AlCNb2 MAX phase (#194) (pressurized to 4 GPa) was studied in GGA-PBE, where its theoretical band gap equals 0.00 eV. Experiment gives AlCNb2 (P63/mmc) at ambient pressure a band gap of 0 eV (a metal, no gap).